{"compound": "(11-20) ordered Cd0.4Hg0.2Zn0.4S surface", "space_group": "R3m", "system": "film 8.1 angstroms in thickness", "method": "DFT (PBE)", "E_vac − E_VBM [eV]": 6.0}
{"compound": "ordered In0.5Ga0.5Se", "space_group": "P6_3mc", "system": "2D sheet, 3-layer-thick film", "method": "optB88-vdW", "remark": "doubtful", "E_vac − E_CBM [eV]": 4.7}
{"compound": "WO3", "space_group": "R-3c", "method": "DFT-LDA", "atomic volume [Å³ per atom]": 13, "experiment": "WO3 (P21/c): volume = 13.22 Å³/atom (diffraction)"}
{"compound": "(11-20) CuRh surface", "space_group": "P-6m2", "system": "film 6.7 angstroms in thickness", "method": "DFT-LDA", "remark": "doubtful", "net spin moment [μ_B/atom]": 0.0}
{"compound": "corundum-type indium sesquioxide", "space_group": "R-3c", "method": "DFT-LDA", "computed band gap E_g [eV]": 1.1, "experiment": "band gap = 3.0 eV (corundum type, approximate)"}
{"compound": "ordered Ga0.5Al0.5N", "space_group": "Pm", "system": "neutral Ga-on-Al antisite defect (site 2 of 4), 32-atom supercell, referenced to the pure elements", "method": "PBE+D3(BJ)", "remark": "doubtful: it includes the strain energy of another functional's geometry", "formation energy E_f [eV]": 2.0}
{"compound": "TaNb3C4", "space_group": "Pm-3m", "method": "PW91", "remark": "doubtful: the k-mesh, or the interpolation on it, may be too coarse", "DOS near E_F (about ±0.4 eV) [states/eV per atom]": 0.352}
{"compound": "Co4MoNb", "space_group": "F-43m", "method": "MACE-MPA-0 (machine-learned potential)", "atomic volume [Å³ per atom]": 12}
{"compound": "TiVGe2Si2", "space_group": "F222", "system": "(110) surface, 6.2 Å film", "method": "DFT-LDA", "remark": "doubtful: it includes the strain energy of another functional's geometry", "specific surface energy [J m-2]": 1.9}
{"compound": "Si2CGe", "space_group": "Cm", "system": "(010) surface, 6.9 Å film", "method": "DFT (PBE)", "computed minimum direct band gap [eV]": 0.452}
{"compound": "NaLiTaNbO6", "space_group": "R3", "method": "MS2", "effective mass of electrons [m₀]": 1.27}
{"compound": "ordered Zn0.5Hg0.5Te", "space_group": "R3m", "method": "r²SCAN+rVV10", "remark": "doubtful: it includes the strain energy of another functional's geometry", "formation energy from the elements [eV per atom]": -0.3}
{"compound": "rutile VO2", "space_group": "P42/mnm", "method": "DFT-LDA", "net spin moment [μ_B/atom]": 0.3}
{"compound": "MoZrN2", "space_group": "P-6m2", "method": "PET-OMat-S (machine-learned potential)", "atomic volume [Å³ per atom]": 11}
{"compound": "Cs3KCl2I2", "space_group": "I4/mmm", "method": "DFT (PBEsol)", "effective mass of electrons [m₀]": 0.39}
{"compound": "Bi2InSbTe6", "space_group": "Cm", "method": "PBE+D3(BJ)", "atomic volume [Å³ per atom]": 32}
{"compound": "BN (boron nitride)", "space_group": "P-6m2", "system": "2D sheet, 2-layer-thick film", "method": "HSE06@PBE", "remark": "doubtful", "E_vac − E_VBM [eV]": 6.7}
{"compound": "(001) VCr2As2I2 surface", "space_group": "C2/m", "system": "film 18.4 angstroms in thickness", "method": "DFT (PBEsol)", "net spin moment [μ_B/atom]": 1.3}
{"compound": "(110) rutile-type silicon dioxide surface", "system": "film 11.9 angstroms in thickness", "method": "r²SCAN+D4", "remark": "doubtful: it includes the strain energy of another functional's geometry", "specific surface energy [J m-2]": 1.6, "experiment": "SiO2 (phase not stated): mean surface energy = 0.3 J/m²"}
{"compound": "ordered Cd0.5Zn0.5S", "space_group": "P-4m2", "system": "neutral S interstitial, 32-atom supercell, referenced to the pure elements", "method": "r2SCAN meta-GGA", "formation energy E_f [eV]": 1.6}
{"compound": "fluorite-type lutetium dihydride", "system": "neutral vacant Lu site, supercell of 24 atoms", "method": "DFT (PBE)", "DOS near E_F (about ±0.4 eV) [states/eV per atom]": 0.182}
{"compound": "(100) ordered In0.6Ga0.4As surface", "space_group": "I-4m2", "system": "film 6.4 angstroms in thickness", "method": "LAK", "remark": "doubtful: it includes the strain energy of another functional's geometry", "specific surface energy [J m-2]": 0.6}
{"compound": "HgTe", "space_group": "F-43m", "system": "(110) surface, 6.9 Å film", "method": "DFT (PBEsol)", "E_vac − E_CBM [eV]": 4.1, "experiment": "HgTe (F-43m): electron affinity = 5.5 eV"}
{"compound": "zinc blende aluminium antimonide", "method": "HSE06 hybrid DFT", "computed band gap E_g [eV]": 1.9, "experiment": "band gap = 1.62 eV (cubic, 298 K)"}
{"compound": "SnTaBa2O6", "space_group": "P4/mmm", "system": "Sb on the Sn site, 1 of 4 replaced", "method": "DFT (PBE)", "lattice parameter a [angstrom]": 4.214, "unit-cell edge length c [angstrom]": 8.613, "average distance from the dopant site to its 6 nearest neighbors [angstrom]": 2.218, "volumetric strain based on volume per atom [%]": 1.077}
{"compound": "Pt2TeS3", "system": "sheet", "method": "rSCAN", "remark": "doubtful: it includes the strain energy of another functional's geometry", "alloy formation energy referenced to the corresponding PtTe2 and PtS2 sheets [meV/atom]": 21.83}
{"compound": "(100) K4OI2 surface", "space_group": "I4/mmm", "system": "film 10.7 angstroms in thickness", "method": "PBE+D3(BJ)", "E_vac − E_VBM [eV]": 2.7}
{"compound": "ferroelectric LiNbO3", "space_group": "R3c", "system": "(11-20) surface, 10.3 Å film", "method": "DFT (PBE)", "remark": "doubtful: it includes the strain energy of another functional's geometry", "specific surface energy [J m-2]": 1.0}
{"compound": "CoB (cobalt monoboride)", "space_group": "Pnma", "system": "(100) surface plane, film 10.2 angstroms in thickness", "method": "revPBE", "vacuum work function [eV]": 3.7}
{"compound": "(11-20) ordered Hf0.5Zr0.5N surface", "space_group": "P-6m2", "system": "film 4.7 angstroms in thickness", "method": "DFT (PBEsol)", "vacuum work function [eV]": 3.7}
{"compound": "β-Si3N4", "space_group": "P63/m", "system": "neutral N vacancy (site 2 of 2), 28-atom cell", "method": "DFT (PBE)", "average outward displacement of the defect's nearest neighbors [angstrom]": -0.100, "maximum displacement of a host atom from its unrelaxed position [angstrom]": 0.201}
{"compound": "Pb3Cd2SeTe4", "space_group": "R-3m", "method": "DFT (PBE)", "remark": "doubtful: it includes the strain energy of another functional's geometry", "formation energy from the elements [eV per atom]": -0.4}